DFT results

Calculations on B2Pt3 in R-3c, rhombohedral with r²SCAN yield a volume of 12.3 Å³ per atom. Calculations on the (11-1) surface of Rb2SnO2 in P21/c with r²SCAN+rVV10 yield a surface energy per unit area of 0.34 J/m^2. With r²SCAN, we obtain for the (110) surface of Ta3Si in P42/n a r2SCAN molecular adsorption energy of H2 of -0.58 eV. With r²SCAN, we obtain for ScAl3O6 in R3 a volume of 9.2 Å³ per atom. With r²SCAN+rVV10, we obtain for BiIO6 in R-3 a volume of 12.3 Å³ per atom. Calculations on the Si4U2W3(100) surface in P21/c, monoclinic with r²SCAN yield a surface energy per unit area of 1.61 J/m^2. Calculations on CsGaPt5Sb2 in P4/mmm, tetragonal with r²SCAN+rVV10 yield a volume of 21.9 Å³ per atom. Calculations on Ge: germanium with 1 F and 1 Ge added, in charge state +1, structure 429757 with our DFT code (PBEsol) yield an E − E_start of 0.12 eV. With r²SCAN, we obtain for BiCaPd2Y4 in I4/mcm, tetragonal a total magnetic moment per atom of 0.00 μB per atom. With r²SCAN, we obtain for InO4Rb2Sc in Pm, monoclinic a total magnetic moment per atom of 0.00 μB per atom. With r²SCAN, we obtain for the InMg2(001) surface in Cmcm, orthorhombic a surface energy per unit area of 0.44 J/m^2. With r²SCAN, we obtain for Lu2MgS4 thiospinel a ρ_calc of 5.09 g/cm^3, an energy above the convex hull of competing phases of -13 meV atom⁻¹ and a cohesive energy of the solid of 5.32 eV/atom. Calculations on SeTeW in C2/m, monoclinic with optB86b-vdW yield an exfoliation energy (E_exf) of 25.1 meV/Å^2. With HSE, we obtain for Ac2GeO6Zn in Fm-3m, cubic a calculated bandgap of 4.64 eV. Calculations on GaHfSb in P4/nmm, tetragonal with r²SCAN yield a total magnetic moment per atom of 0.00 μB per atom. With RPBE, we obtain for the (111) surface of AmFeC2 in Amm2 an E_ads(N) from RPBE of -0.24 eV. With RPBE, we obtain for the Al7CoCu2(101) surface in P4/mnc, tetragonal an E_ads(Cl) from RPBE of -1.59 eV, an energy of adsorption of OH (GGA-RPBE) of -1.39 eV and a RPBE adsorption energy difference ΔE_Cl − ΔE_OH of -0.20 eV. Calculations on ordered GaSb0.5As0.5 in I-42d, tetragonal with r²SCAN+rVV10 yield a ρ_calc of 5.51 g/cm^3, an energy above the convex hull of competing phases of 16 meV atom⁻¹ and a cohesive energy of the solid of 3.29 eV/atom. Calculations on beta-NV2 in P-31m, trigonal with r²SCAN yield a total magnetic moment per atom of 0.00 μB per atom. With GGA-PBE, we obtain for CuLa in Pm-3m, cubic a formation energy per atom of -0.13 eV/atom. Calculations on InLa in I4/mmm, tetragonal with r²SCAN yield a calculated bandgap of 0.00 eV. Calculations on D in Pd with 1000 ppm vacancies at 180 °C and −1 GPa with PBE with harmonic transition-state theory and trapping (remark: positive pressure is hydrostatic tension) yield a base-10 logarithm of the apparent diffusion coefficient D_app in m² s⁻¹ of -9.706. Calculations on AgInMg2Te4 in P21/m, monoclinic with r²SCAN yield a formation energy per atom of -0.58 eV/atom. With ΔSCF with PBEsol, we obtain for garnet phosphor {Lu6Y6}[Al4Mg2Sc2](Al5Ga5Si2)O48 activated with cerium a hν_em of 2.504 eV. With GGA-PBEsol, we obtain for InP grown cation-first on Ga3InAs4 that is strained by +0.25% a magnitude of the barrier strain of 1.65 %. With HSE, we obtain for Al2S4Zn in Pmm2, orthorhombic a calculated bandgap of 3.06 eV. Experimentally, Al2S4Zn (spinel, Fd-3m) has a band gap of 3.42 eV. With r²SCAN, we obtain for ordered Sr0.5Ca0.5O in R-3m, rhombohedral an ion-clamped dielectric constant (r²SCAN) of 3.54. Calculations on PaRhSi3 in I4mm, tetragonal with r²SCAN yield a ρ_calc of 8.31 g/cm^3, an energy above the convex hull of competing phases of 40 meV atom⁻¹, a cohesive energy of the solid of 5.82 eV/atom and a D(E_F) of 0.55 per eV per atom. With GGA-PBE, we obtain for IrW in P4/mmm, tetragonal a volume of 15.2 Å³ per atom. When IrW (Pmma) is measured, the volume is 14.78 Å³/atom (diffraction). Calculations on BrLi3O antiperovskite with an optimally tuned hybrid with spin-orbit coupling yield a calculated bandgap of 7.04 eV. With VASP (PBEsol with hybrid band edges), we obtain for GaAs with 36% AlAs, doped with 10^19.9 cm⁻³ Be, grown at 900 °C with anion share 0.7 a log10 of the hole concentration in cm⁻³ of 19.59 and a dopant chemical potential relative to saturation of -0.0799 eV. With GGA-PBEsol, we obtain for TiN/(AlN)_9/GaN at ε = −1.5% with In in layer 2 of the channel (remark: planes in order from the GaN) a sheet carrier density of 18.3 10¹²/cm², an average barrier height of 1.89 eV, a smallest buckling of any nitride plane of 0.59 Å, a depth of the 2DEG of 3.62 Å and an energy difference between subbands of 0.973 eV.